DFT results

Q: What does PBE0@PBE give for CdZn₃S₂Te₂ (Amm2, #38) (Imm2 ordering)?
A: The computed band gap is 2.14 eV.

Task: estimate the HSE06@PBE result for a sheet of SnPtSe4 (+1% biaxial strain in its plane).
Answer: computed band gap 1.55 eV

Q: What does HSE06@PBE give for NaMgAs (P4/nmm, #129) (at p = 1 GPa)?
A: The computed band gap is 1.86 eV.

Q: What does PBE+D3 give for Ga5Al2SbAs6 (R3m) (at 8 GPa)?
A: The computed band gap is 0.27 eV.

Task: estimate the GGA-PBEsol result for TaOsAuZn (P4mm, #99) (at p = 8 GPa).
Answer: computed band gap 0.00 eV

Q: What does HSE06@PBE give for a nanosheet of LaLuGeI₂?
A: The computed band gap is 0.64 eV.

Task: estimate the HSE06@PBE result for antifluorite beryllium carbide.
Answer: computed band gap 1.91 eV

Task: estimate the GGA-PBE result for α-silicon nitride (-3.6% biaxial strain parallel to (0001), zero out-of-plane strain).
Answer: computed band gap 5.13 eV
Experimentally, unstrained Si3N4 (P31c) has an optical gap of 5.6 eV (powder, diffuse reflectance edge).

Q: What does HSE give for a nanosheet of TiS₂ (titanium disulfide)?
A: The computed band gap is 0.55 eV.

Q: What does GGA-PBE give for TiNbO₄ (I4̄m2, #119) (+3.6% biaxial strain parallel to (001), zero out-of-plane strain)?
A: The computed band gap is 0.00 eV.

Q: What does GW (G0W0@PBEsol) give for Hf2ZrTiO8 (C222) (+3.6% biaxial strain in the (001) plane)?
A: The computed band gap is 4.87 eV.

Q: What does PBE0@PBE give for HfCl₄ (hafnium tetrachloride) (P2/c, #13) ((001)-plane biaxial strain: +0.75%)?
A: The computed band gap is 6.22 eV.

Q: What does HSE give for Cu₂InAlO₄ (P3̄m1, #164)?
A: The computed band gap is 1.96 eV.

Q: What does HSE06@PBE give for GaBS2 (P-6m2) (+2.4% biaxial strain in the (0001) plane, other dimensions held)?
A: The computed band gap is 2.33 eV.

Task: estimate the DFT-LDA result for matlockite (PbFCl).
Answer: computed band gap 3.20 eV
As measured, PbFCl (P4/nmm) has a band gap of 5.2 eV (single crystal, reflection spectroscopy).

Task: estimate the revPBE result for fluorite TiO2 (Fm-3m).
Answer: computed band gap 1.13 eV
Experiment gives TiO2 (phase not stated) a band gap of 3.0 eV (298 K).

Task: estimate the GGA-PBE result for a nanosheet of SnMgO₂.
Answer: computed band gap 2.21 eV

Task: estimate the GGA-PBE result for VZn₂Al (P4/mmm, #123) ((100)-plane biaxial strain: -2%).
Answer: computed band gap 0.00 eV

Q: What does GGA-PBEsol give for HfZrSe4 (P21/m)?
A: The computed band gap is 0.56 eV.

Task: estimate the HSE03 result for InGaAl₂As₂Sb₂ (Pm, #6) ((001)-plane biaxial strain: -1.2%) (remark: doubtful: the step to a band edge, which was taken from another method's bands, may not hold here).
Answer: computed band gap 0.00 eV

Q: What does GGA-PBEsol give for BaMgSe2 (R-3m) (at 6 GPa)?
A: The computed band gap is 1.25 eV.

Q: What does GGA-PBEsol give for Ga₃Al₂Sb₅ (Imm2, #44)?
A: The computed band gap is 0.52 eV.
Experiment gives Al0.4Ga0.6Sb (alloy, F-43m) a band gap of 1.16 eV (300 K, cast ingot, p-type 8.6e17 to 2.8e18 cm-3, optical).

Q: What does DFT-LDA give for Ni₂CuSn (F4̄3m, #216) (at p = 4.5 GPa)?
A: The computed band gap is 0.00 eV.

Task: estimate the GW (G0W0@PBEsol) result for SiGe (Pnma, #62) (remark: doubtful: the step to a band edge, which was taken from another method's bands, may not hold here).
Answer: computed band gap 0.72 eV
When Si0.5Ge0.5 (alloy, amorphous) is measured, the optical gap is 1.43 eV (film, hydrogenated a-Si,Ge:H, about 50 at.% Ge, magnetron sputtered, Tauc plot).

Q: What does HSE06@PBE give for Ga₃AlO₆ (R32, #155) (R32 ordered phase, 38% dissimilar pairs)?
A: The computed band gap is 5.09 eV.
Experiment gives Al0.5Ga1.5O3 (alloy, monoclinic beta, C2/m) a band gap of 5.15 eV (film, XPS energy loss onset).

Q: What does GW (G0W0@PBE) give for YAlS₃ (R3̄c, #167)?
A: The computed band gap is 2.48 eV.

Task: estimate the PBE+D4 result for AlB5P6 (P-6m2).
Answer: computed band gap 0.52 eV

Q: What does HSE06@PBE give for AlInN2 (R-3m) (+1.5% uniaxial strain along [0001])?
A: The computed band gap is 3.11 eV.
Measurements on Al0.5In0.5N (alloy, wurtzite, P63mc) find an optical gap of 2.56 eV (film, sputtered on sapphire, degenerate n-type 10^20-10^21 cm-3, Burstein-Moss shifted).

Task: estimate the r²SCAN result for MnGa (Pm3̄m, #221) (lattice fixed to that of MnNi).
Answer: computed band gap 0.00 eV

Task: estimate the DFT-LDA result for MgZn3O4 (P3m1).
Answer: computed band gap 1.11 eV
When Mg0.25Zn0.75O (alloy, wurtzite, P63mc) is measured, the band gap is 3.8 eV (film, 300 K, optical absorption).

Task: estimate the PBE0@PBE result for wurtzite silicon carbide (uniaxial strain ∥ [112̄0]: -1.5%, transverse dimensions constant).
Answer: computed band gap 3.69 eV
In experiments on unstrained SiC (2H, P63mc), the band gap is 3.2 eV.

Task: estimate the HSE06@PBE result for Li2SrNb2O7 (Cmcm) (-1.5% biaxial strain in the (001) plane).
Answer: computed band gap 3.72 eV